Experimentally, PbS (Fm-3m) has a volume of 26.15 Å³/atom (diffraction). We ran PBEsol on galena (lead sulfide) and found that its volume per atom is 26 A^3/atom.
We ran WC on BaCaTi$_2$O$_6$ [I-42m, no. 121] (+3.6% biaxial strain in the (100) plane, other dimensions held) and found that its calculated minimum vertical band gap is 1.851 eV.
When In$_2$CS [P3m1, no. 156] is calculated with PBE+D3(BJ), the min. optical phonon freq. at Γ (imag. as negative) is 62.83 cm-1.
When Li2CrTe2 [P-4m2] is calculated with rSCAN, the net magnetization is 0.8 μB per atom.
When MnMoN$_2$ [P-6m2, no. 187] (at 3 GPa) is calculated with HSEsol, the maximum atom-resolved spin moment is 3.027 μB.
Measurements on unstrained GaP (phase not stated) find a band gap of 2.24 eV (indirect, fundamental absorption edge). When gallium phosphide [R-3m, no. 166] (-1.5% biaxial strain in the (0001) plane) is calculated with r²SCAN, the calculated bandgap is 0.9 eV.
We ran MACE-MPA-0 (machine-learned potential) on Ag$_9$In$_2$Sn [P2/m, no. 10] and found that its shear modulus (VRH average) is 17.78 GPa, its Young's modulus (Voigt–Reuss–Hill average) is 49.09 GPa, its Hill-averaged Poisson ratio is 0.381, its polycrystalline P-wave velocity is 3.113 km s⁻¹, its polycrystalline shear wave velocity is 1.367 km s⁻¹ and its Debye temperature from elastic constants is 171.6 K.
We ran PBEsol on cubic barium titanate (-4.5% biaxial strain in the (110) plane, other dimensions held) and found that its mean distance to the closest neighbouring atom is 2.072 Å, its shortest Ti–neighbor distance in the first coordination shell is 1.896 Å and its distance from titanium to the furthest atom in its first coordination sphere is 1.942 Å.
We ran r²SCAN on cubic BaMoO$_3$ and found that its min. optical phonon freq. at Γ (imag. as negative) is 145.0 cm-1.
We ran PBEsol on NaTlZn2F6 [Pmm2] and found that its min. optical phonon freq. at Γ (imag. as negative) is 56.83 cm-1, its orientationally averaged electronic relative permittivity ε$_r$,∞ is 2.845 and its direction-averaged n(0) is 1.687.
Measurements on GaN (P63mc) find a formation enthalpy of -37.7 kcal/mol (N2 equilibrium pressure). When gallium nitride [P6$_3$/mmc, no. 194] is calculated with r²SCAN (remark: doubtful: it includes the strain energy of another functional's geometry), the ΔE$_f$ is -0.2 eV/atom.
When Pb2GeSn [R3m] is calculated with PBEsol, the volume per atom is 35 A^3/atom.
When BaPbSn2O6 [P4/mmm] is calculated with LDA, the calculated minimum vertical band gap is 2.094 eV.
When Ge2SbGaTe5 [P3m1] (+2% biaxial strain in the (0001) plane) is calculated with vdW-DF-C09, the volume per atom is 29 A^3/atom.
Experimentally, In2O3 (R-3c) has a band gap of 3.0 eV (corundum type, approximate). When corundum-type indium oxide [R-3c, no. 167] is calculated with HSE06, the calculated bandgap is 2.8 eV.
When VZrS$_2$Se$_2$ [P-3m1, no. 164] (+1.5% biaxial strain in the (0001) plane) is calculated with PBE+D3(BJ), the unit-cell parameter a is 3.543 Å, the lattice parameter c is 11.29 Å, the mass density is 4.928 g/cm3, the mean distance to the closest neighbouring atom is 2.539 Å, the shortest V–neighbor distance in the first coordination shell is 2.422 Å and the distance from vanadium to the furthest atom in its first coordination sphere is 2.422 Å.
We ran r²SCAN on Cd5SeTe4 [Imm2] and found that its volume per atom is 34 A^3/atom.
When In$_2$GaAlO$_6$ [R3, no. 146] is calculated with SevenNet-l3i5 (machine-learned potential), the volume per atom is 11 A^3/atom.
When NaYAsBr [R3m, no. 160] is calculated with HSE06, the calculated bandgap is 2.7 eV.
We ran PET-OMat-S (machine-learned potential) on α-manganese telluride (-4.5% uniaxial strain along [0001]) (remark: doubtful: it relaxed to a cell whose proportions differ from the given one's by over 8%) and found that its strain energy per atom is 9.611 meV per atom and its uniaxial normal stress (compression negative) is -3.297 GPa.
When silver cobalt oxide [R-3m, no. 166] (+1.5% shear strain between [0001] and [11-20]) is calculated with PBEsol, the mean distance to the closest neighbouring atom is 1.949 Å, the shortest Ag–neighbor distance in the first coordination shell is 2.116 Å and the distance from silver to the furthest atom in its first coordination sphere is 2.116 Å.
We ran PBE on Fe3Co4Ni5 [Pmm2] (+3.6% shear strain between [001] and [010]) and found that its calculated bandgap is 0.0 eV.
We ran PBEsol on CaTiCo$_{10}$ [P6/mmm, no. 191] (-4.5% biaxial strain in the (0001) plane, other dimensions held) (remark: doubtful) and found that its near-Fermi-level density of states (DOS, window half-width ≈ 0.4 eV) is 1.384 states/eV per atom, its degree of spin polarisation around E$_F$ is -54.33 % and its maximum atom-resolved spin moment is 1.479 μB.
We ran PBE+D3(BJ) on Cd$_3$ZnS$_4$ [P-43m, no. 215] and found that its calculated minimum vertical band gap is 1.300 eV.
We ran PBEsol on YScInN3 [P3m1] (+4.5% shear strain between [11-20] and [1-100]) and found that its conduction-band effective mass is 0.45 m_0.
When tungsten disulfide [P6$_3$/mmc, no. 194] (+2.4% biaxial strain in the (0001) plane) is calculated with PBE+D3(BJ), the out-of-plane strain ε$_⊥$ for the (0001) orientation is -0.752 %.
As measured, Be2C (Fm-3m) has a Young's modulus of 314.4 GPa (CaF2 type). When Be2C [Fm-3m] is calculated with PBEsol, the shear modulus (VRH average) is 237.0 GPa, the Young's modulus (Voigt–Reuss–Hill average) is 513.9 GPa, the C11 is 580.4 GPa, the C12 is 18.71 GPa and the C44 is 211.6 GPa.
As measured, Rh (Fm-3m) has a volume of 13.75 Å³/atom (diffraction). We ran MACE-MPA-0 (machine-learned potential) on fcc rhodium and found that its volume per atom is 14 A^3/atom.
We ran PBEsol on Al4PAsSb2 [Cm] (+2% biaxial strain in the (100) plane, other dimensions held) and found that its min. optical phonon freq. at Γ (imag. as negative) is 58.34 cm-1.
We ran rVV10 on Sn$_5$Ge$_3$O$_8$ [Imm2, no. 44] and found that its volume per atom is 17 A^3/atom.
We ran r²SCAN on NbWMoSi$_6$ [Fmm2, no. 42] and found that its ΔE$_f$ is -0.4 eV/atom.
When Ba$_2$Fe$_4$P$_3$Br$_3$ [Amm2, no. 38] (+3% uniaxial strain along [100]) is calculated with PET-OMat-S (machine-learned potential), the volume per atom is 24 A^3/atom.